{"formula": "Ca₅In₂Pb₁₃", "sg": "P4/m, tetragonal", "xc": "r²SCAN", "bulk elastic modulus [GPa]": 42}
{"formula": "Pb₂UO₅", "sg": "Pbcn, orthorhombic", "xc": "HSE06+D3", "theoretical band gap E_g [eV]": 3.1}
{"formula": "InAlTiGeO₆", "sg": "C2, monoclinic", "xc": "r²SCAN", "bulk elastic modulus [GPa]": 17}
{"formula": "RbYMnTe₃", "sg": "Cmcm, orthorhombic", "xc": "r²SCAN+rVV10", "heat of formation [eV atom⁻¹]": -1.3}
{"formula": "BeGaB₃O₇", "sg": "P2₁/m, monoclinic", "case": "(100) slab", "xc": "r²SCAN", "surface energy [J/m2]": 1.1}
{"formula": "Zn₁₅Hf₁₆GeO₄₈", "sg": "R3, rhombohedral", "case": "(01-12) slab", "xc": "r²SCAN", "remark": "may be polar", "surface energy [J/m2]": 1.4}
{"formula": "ordered In₀.₅Al₀.₅Cl₂", "sg": "P2₁2₁2₁, orthorhombic", "xc": "r²SCAN", "heat of formation [eV atom⁻¹]": -1.6}
{"formula": "Mn7O8", "sg": "Fm-3m", "xc": "r²SCAN+U", "theoretical density [g cm⁻³]": 5.01, "energy relative to the most stable decomposition products [meV atom⁻¹]": 41}
{"formula": "VBO₄", "sg": "I-4, tetragonal", "xc": "r²SCAN", "electronic dielectric permittivity ε_el (r2SCAN meta-GGA)": 3.43}
{"formula": "NaHf2Ta5Bi", "sg": "P4/nmm", "xc": "r²SCAN", "theoretical density [g cm⁻³]": 12.80, "energy relative to the most stable decomposition products [meV atom⁻¹]": 133, "cohesive energy per atom [eV atom⁻¹]": 6.20, "electronic density of states at the Fermi level N(E_F) [per eV per atom]": 1.10}
{"formula": "YGe₃", "sg": "Cmcm, orthorhombic", "xc": "r²SCAN", "shear modulus of elasticity [GPa]": 58, "Young's modulus E [GPa]": 140}
{"formula": "Sr₄PdSe₃", "sg": "R-3m, rhombohedral", "xc": "r²SCAN+rVV10", "heat of formation [eV atom⁻¹]": -1.9}
{"formula": "Na2Cd", "sg": "P63/mmc", "case": "(0001) surface", "xc": "r²SCAN+rVV10", "surface energy [J/m2]": 0.4}
{"formula": "Sr₃InN₃", "sg": "P6₃/m, hexagonal", "xc": "r²SCANh", "volume [A^3/atom]": 20}
{"formula": "CaTi₂O₅", "sg": "Pnma, orthorhombic", "xc": "HSE", "volume [A^3/atom]": 12}
{"formula": "Zr₃In", "sg": "Pmma, orthorhombic", "xc": "r²SCAN", "shear modulus of elasticity [GPa]": 48, "Young's modulus E [GPa]": 124}
{"formula": "NiRhPb₃", "sg": "Pnma, orthorhombic", "case": "(100) slab", "xc": "r²SCAN", "ΔE_ads of undissociated H₂S at the r²SCAN level [eV]": -0.15}
{"formula": "CaCdP₂S₆", "sg": "C2, monoclinic", "case": "(001) slab", "xc": "band alignment in G0W0 (on r²SCAN's bands)", "G0W0 ionization potential [eV]": 7.81, "electron affinity χ of the lowest-energy surface from G_0W_0 [eV]": 3.70}
{"formula": "HgTe", "sg": "Pmmn, orthorhombic", "xc": "r²SCAN+rVV10", "bulk elastic modulus [GPa]": 30, "expt.": "HgTe (zincblende, F-43m): bulk modulus 43 GPa"}
{"formula": "PdAlTe₂", "sg": "P-3m1, trigonal", "xc": "r²SCAN+rVV10", "heat of formation [eV atom⁻¹]": -0.3}
{"formula": "CaAgSF", "sg": "R-3m, rhombohedral", "xc": "r²SCAN+rVV10", "heat of formation [eV atom⁻¹]": -2.2}
{"formula": "CuTi₆N₃S₆", "sg": "P-31m, trigonal", "xc": "r²SCAN", "theoretical density [g cm⁻³]": 4.24, "energy relative to the most stable decomposition products [meV atom⁻¹]": 110, "cohesive energy per atom [eV atom⁻¹]": 5.50, "electronic density of states at the Fermi level N(E_F) [per eV per atom]": 0.32}
{"formula": "Rb₄Bi₂Hf₂O₉", "sg": "R-3m, rhombohedral", "xc": "r²SCAN", "theoretical density [g cm⁻³]": 6.83, "cohesive energy per atom [eV atom⁻¹]": 4.99}
{"formula": "CoCr₃Cl₁₂", "sg": "R-3, rhombohedral", "xc": "r²SCAN+U+rVV10", "remark": "the magnetic order is undecided", "total magnetic moment per atom [μ_B/atom]": 0.6}
{"formula": "LiZn₂VMoO₈", "sg": "R3, rhombohedral", "case": "(10-10) slab, on: cation", "xc": "r²SCAN", "energy of adsorption of H₂O at a metal or metalloid ion site [eV]": -1.81, "energy of adsorption of NH₃ at a metal or metalloid ion site [eV]": -2.30, "H₂O adsorption energy minus NH₃ adsorption energy on a metal/metalloid cation [eV]": 0.49}
{"formula": "Li₂Pt₃P", "sg": "P4₃32, cubic", "xc": "RPBE", "remark": "−0.30 eV on another face", "E_ads of OH (RPBE) [eV]": -0.77}
{"formula": "SrRhSn₄", "sg": "Cmcm, orthorhombic", "case": "(041) slab", "xc": "r²SCAN", "surface energy [J/m2]": 0.6}
{"formula": "Zr₄W₃Re₅", "sg": "R-3m, rhombohedral", "case": "(11-23) slab", "xc": "r²SCAN", "surface energy [J/m2]": 3.1}
{"formula": "Ba2Sr4La3W6N18", "sg": "Immm", "xc": "r²SCAN", "surface energy of the most stable facet and termination [J/m2]": 0.48, "work function Φ for the most stable facet and termination [eV]": 1.11}
{"formula": "chalcopyrite MgSiAs2", "sg": "I-42d", "case": "interstitial H", "xc": "the study of a defect in HSE06 (with r²SCAN's lattice and size correction)", "donor ionisation energy E_C − E_D calculated with HSE06 [eV]": 0.65, "HSE06 defect acceptor level above the VBM [eV]": 1.16, "deepest defect level from the nearest band edge (HSE06) [eV]": 0.65, "E_f(H_i⁺, E_F = E_VBM) from HSE06 referenced to H₂(g) [eV]": 0.70}
{"formula": "CsAg₂CdAlS₄", "sg": "P2/c, monoclinic", "xc": "r²SCAN+rVV10", "bulk elastic modulus [GPa]": 16}
{"formula": "NiGa₂S₄", "sg": "P-3m1, trigonal", "xc": "HSE", "theoretical band gap E_g [eV]": 2.1, "expt.": "optical gap 1.5 eV (trigonal layered, single crystal, reflectance with Kramers-Kronig analysis)"}